ordered Mg<sub>0.5</sub>Zn<sub>0.5</sub>Se (#160) by r2SCAN meta-GGA -> lowest zone-centre optic mode frequency (negative when imaginary) 55.79 cm⁻¹, lattice thermal conductivity at 300 K, averaged over x, y and z 14.09 W/(m K), κ<sub>lat</sub> ⊥ c at 300 K 14.57 W/(m K), κ<sub>ph</sub> ∥ c at 300 K 13.13 W/(m K), Tr(κ<sub>L</sub>)/3 at 300 K with zero isotopic mass variance 15.02 W/(m K)
BaAuO2 (C2/m) by r2SCAN meta-GGA -> formation energy from the elements -1.63 eV atom⁻¹
PdPtAgGa (#139), +1% equibiaxial strain in (001) by HSE06 hybrid DFT -> computed bandgap 0.00 eV
RbCu<sub>4</sub>S<sub>3</sub> (#123), at the lattice parameters of KCu<sub>4</sub>S<sub>3</sub> by DFT (PBEsol) -> near-Fermi-level density of states (DOS, window half-width ≈ 0.2 eV) 0.470 states/eV per atom
tin(II) sulfide (#62), uniaxial [001] strain of +2.4%, laterally clamped by HSE06 hybrid DFT -> computed direct gap E<sub>g</sub>,dir 1.283 eV; vs observed: unstrained SnS (alpha-SnS, orthorhombic Pnma): smallest direct gap = 1.3 eV (single crystal, 300 K, spectroscopic ellipsometry)
ZnCd<sub>5</sub>S<sub>4</sub>Se<sub>2</sub> (#8) by optB88-vdW (remark: doubtful: it includes the strain energy of another functional's geometry) -> formation energy from the elements -0.70 eV atom⁻¹
Mo<sub>4</sub>SnGeC<sub>2</sub> (#187), at the lattice parameters of Mo<sub>4</sub>AlGeC<sub>2</sub> by DFT (PBEsol) -> phonon resistivity ρ<sub>ph</sub> perpendicular to c at T = 300 K 26.44 uOhm cm, c-axis electron-phonon resistivity at 300 K 114.6 uOhm cm, λ<sub>ep</sub> 0.696, electron mean free path (EMFP) at 300 K 3.212 nm
Rh<sub>2</sub>CuAl (#123) by r2SCAN meta-GGA -> atomic volume 12.9 A^3/atom
K<sub>3</sub>NaAg<sub>2</sub>Te<sub>3</sub> (#38) by SevenNet-l3i5 (machine-learned potential) -> formation energy from the elements -0.73 eV atom⁻¹
InTlS<sub>2</sub> (#140) by SCAN+rVV10 -> near-Fermi-level density of states (DOS, window half-width ≈ 0.2 eV) 0.167 states/eV per atom
Pb<sub>2</sub>Sn<sub>2</sub>HgTe<sub>5</sub> (#8) by BEEF-vdW -> formation energy from the elements -0.28 eV atom⁻¹
In<sub>3</sub>Sc<sub>2</sub>Au<sub>2</sub>Zn (#115) by HSE06 hybrid DFT -> atomic volume 20.0 A^3/atom
bismuth oxysulphide (#164), +2% equibiaxial strain in (0001) by HSE06 hybrid DFT -> computed bandgap 2.32 eV
Hf<sub>2</sub>PtPd (#65) by MACE-MPA-0 (machine-learned potential) -> lowest zone-centre optic mode frequency (negative when imaginary) -60.24 cm⁻¹
Sr<sub>2</sub>TiRuO<sub>6</sub> (#87), at a pressure of 20 GPa by DFT-LDA -> near-Fermi-level density of states (DOS, window half-width ≈ 0.2 eV) 0.520 states/eV per atom, spin polarization around the Fermi energy -2.99 %, maximum site-projected spin moment 0.323 μ_B
α-arsenic(III) selenide, -1% [001] uniaxial strain by r2SCAN+D3(BJ) -> lowest zone-centre optic mode frequency (negative when imaginary) 18.69 cm⁻¹
AgCd2GaSe3S (Cm) by DFT (PBEsol) -> formation energy from the elements -0.51 eV atom⁻¹
La<sub>2</sub>Rh<sub>3</sub>Ge (#166), (0001) in-plane biaxial strain of -4.5%, no out-of-plane cell relaxation by r2SCAN meta-GGA -> near-Fermi-level density of states (DOS, window half-width ≈ 0.2 eV) 0.476 states/eV per atom, E<sub>strain</sub> 74.36 meV per atom, avg. in-plane stress (+ = tension) -15.70 GPa
YAgO<sub>2</sub> (#10) by r2SCAN meta-GGA -> formation energy from the elements -2.39 eV atom⁻¹
CsCl-type PdIn by HSEsol -> near-Fermi-level density of states (DOS, window half-width ≈ 0.2 eV) 0.256 states/eV per atom, average electron speed at the Fermi level 13.21 10⁵ m/s
disodium disulfide (#2) by AM05 -> atomic volume 25.3 A^3/atom; vs observed: NaS (R-3m): volume = 26.23 Å³/atom (diffraction)
SnGe<sub>7</sub>Si<sub>4</sub> (#156) by PET-MAD-S 1.6 (machine-learned potential) -> G<sub>H</sub> 41.40 GPa, VRH Young's modulus 103.3 GPa, C11 126.0 GPa, C12 44.97 GPa, C13 29.42 GPa, C33 156.5 GPa
NaAsS<sub>2</sub> (#15) by r2SCAN meta-GGA -> hole eff. mass (directional harmonic avg.) 1.054 m0, G<sub>H</sub> 15.74 GPa, VRH Young's modulus 39.47 GPa, Poisson's ratio ν<sub>H</sub> in the Hill approximation 0.254, longitudinal sound velocity v<sub>l</sub> (polycrystalline) 4.005 km s⁻¹
aluminium phosphide (#136), -3% equibiaxial strain in (100) by PET-OMat-S+D3(BJ) (machine-learned potential) -> atomic volume 20.5 A^3/atom
IrCo<sub>2</sub>GeSi<sub>2</sub> (#99) by HSE06 hybrid DFT -> formation energy from the elements -0.10 eV atom⁻¹
ZrPtNi<sub>4</sub> (#216), at a pressure of 2.5 GPa by HSE06 hybrid DFT (remark: without LO-TO splitting) -> highest optical phonon frequency at Γ 382 cm⁻¹
ordered Ga<sub>0.5</sub>Al<sub>0.5</sub>N (#123), -1.5% [100] uniaxial strain by r2SCAN meta-GGA -> lattice parameter c 4.171 Å, density ρ 5.906 g/cm³, average nearest-neighbor distance 2.050 Å, shortest Ga nearest-neighbour distance 2.050 Å, longest Ga bond length in the first coordination shell 2.085 Å, average lateral strain 0.290 %
IrZn<sub>6</sub> (#225) by HSE06 hybrid DFT (remark: doubtful: it includes the strain energy of another functional's geometry) -> formation energy from the elements -0.17 eV atom⁻¹
LiCdSb (#186) by r2SCANh -> computed bandgap 0.92 eV
Ba<sub>2</sub>TlSbO<sub>6</sub> (#87), at a pressure of 8 GPa by mBEEF -> computed direct gap E<sub>g</sub>,dir 1.099 eV
gadolinium orthotantalate (#13) by M06-SX -> computed bandgap 6.25 eV
Ti3Te (Pm-3m) by DFT (PBEsol) -> formation energy from the elements -0.35 eV atom⁻¹